Computed values

crystal	symmetry	system	theory	remark	result	experiment
L12 AuCu3	-	(111) slab, 6.5 Å thick layer	revPBE	doubtful: the k-mesh, or the interpolation on it, may be too coarse	mean density of states in a window of roughly ±0.2 eV centred on EF 0.501 states/eV per atom	-
Mg2Zn2Si4P3N5	P1	-	DFT (PBE)	-	average distance from P to its 2 nearest neighbors 2.235 angstrom	-
GeSi5	Pm, #6	-	GFN1-xTB (tight binding)	-	atomic volume 22 Å³/atom	-
LaPd2Sb2	P4/nmm	(100) surface, 4.7 Å film	DFT (PBE)	-	average distance from each atom to its closest neighbor 2.748 angstrom; geometric slab thickness excluding atomic radii 3.154 angstrom; shortest interatomic distance 2.687 angstrom	-
zinc-blende CdSe	F-43m	(110) surface, 8.8 Å film	DFT (PBEsol)	doubtful: it includes the strain energy of another functional's geometry	surface energy per unit area 0.3 J m⁻²	-
Cs2TiCl6	Fm-3m, #225	(111) slab, 17.6 Å thick layer	DFT (PBEsol)	-	average distance from each atom to its closest neighbor 2.613 angstrom; geometric slab thickness excluding atomic radii 14.55 angstrom; shortest interatomic distance 2.330 angstrom	-
AuCu3-type ScIn3	-	-	DFT (PBEsol)	-	mean density of states in a window of roughly ±0.4 eV centred on EF 0.415 states/eV per atom	-
KI	-	(001) film, approx. thickness 11 Å, Cs instead of the outermost K	DFT (PBE)	-	average distance from each atom to its closest neighbor 3.598 angstrom; distance between the outermost atomic planes 7.744 angstrom; first-neighbor distance from a substitutional site to the film's host atoms 3.599 angstrom	-
Zn5S2Te3	R3m, #160	-	AM05	-	electron effective mass m* 0.12 m₀	-
CdI2-type SnSe2	-	sheet, number of layers: 2	PBE+D3(BJ)	-	calculated band-gap energy 0.6 eV	bulk SnSe2 (P-3m1): band gap 1.0 eV
Fe2CoPd	P4/mmm, #123	-	DFT (PBE)	-	B0 168 GPa	-
Cs2P3	Fmmm, #69	Sr on the Cs site (SrCs) (10-fold site), 25% Sr doping	DFT (PBEsol)	-	lattice parameter along the a axis 8.793 angstrom; lattice parameter b 9.429 angstrom; unit-cell parameter c 15.48 angstrom; average nearest-neighbor distance at the 10-coordinate dopant site 3.370 angstrom; volume change per atom -7.344 %	-
MoCrC2	P6_3/mmc, #194	vanadium on the Mo site, site fraction 1/8	DFT (LDA)	-	mean density of states in a window of roughly ±0.4 eV centred on EF 0.411 states/eV per atom	-
In4P2AsSb	Pmm2, #25	-	DFT (PBE)	-	B0 49 GPa	-
1T-TaS2	-	sheet, number of layers: 3	DFT (PBE)	-	mean density of states in a window of roughly ±0.2 eV centred on EF 0.483 states/eV per atom	-
rock-salt TiN	Fm-3m, #225	O on the N site (ON), site fraction 1/16	DFT (LDA)	-	mean density of states in a window of roughly ±0.4 eV centred on EF 0.416 states/eV per atom	-
InGaAl2Sb4	Cm	(010) surface, 8.8 Å film	hybrid DFT (HSE06)	-	electron affinity 3.8 eV	-
InTe	P6_3/mmc, #194	sheet, number of layers: 1	HSE06@PBE	-	calculated lowest direct band-gap energy E_dir 2.275 eV	InTe (P63/mmc): band gap 2.1 eV (film, 1 layer, scanning tunnelling spectroscopy)
BaAlSi	P-6m2, #187	La on the Ba site (LaBa), site fraction 1/8	DFT (r2SCAN)	-	lattice parameter along the a axis 4.295 angstrom; unit-cell parameter c 5.100 angstrom; average nearest-neighbor distance at the 12-coordinate dopant site 3.483 angstrom; volume change per atom -2.489 %	-
CaCu2SnSe4	I-4	Ni substituting for Cu (site 1 of 2), 1 in 8	PW91	doubtful: it includes the strain energy of another functional's geometry	ΔE_sub 0.5 eV	-
rutile MoO2	-	(001) slab, 4.7 Å thick layer	SevenNet-0 (machine-learned potential)	-	surface energy per unit area 1.6 J m⁻²	-
LiBeIrCu	F-43m	(110) surface, 7.8 Å film	DFT (PBEsol)	-	mean density of states in a window of roughly ±0.2 eV centred on EF 0.294 states/eV per atom	-
CuPt-ordered GaAlAs2	R3m	(11-20) surface, 4.0 Å film	DFT (LDA)	-	electron affinity 3.8 eV	-
Nb6AlSn	Pm-3, #200	-	WC	doubtful: it includes the strain energy of another functional's geometry	ΔE_mix vs. Pm-3n Nb3Al and Pm-3n Nb3Sn 1.863 meV per atom	-